compound  symmetry  case  method  calculated Eg [eV]  experiment
SrRuSe3  Imma  -  hybrid DFT (HSE06)  0.00  -
Cu2PbO2  C2/c, #15  -1.5% biaxial strain parallel to (010)  hybrid DFT (HSE06)  1.62  unstrained Cu2PbO2 (C2/c): band gap 1.7 eV (powder, optical measurement)
wolframite-type nickel tungstate  -  collinear AFM, moments changing sign from one (001) plane to the next  DFT-PBEsol  0.74  NiWO4 (P2/c): optical gap 3.0 eV (from a Tauc plot that assumes an indirect gap, at room temperature, by optical absorption, on a platelet of compacted powder)
rock-salt lithium chloride  -  +1% [111] uniaxial strain  DFT-PBE  6.14  unstrained LiCl (NaCl structure, Fm-3m): band gap 9.4 eV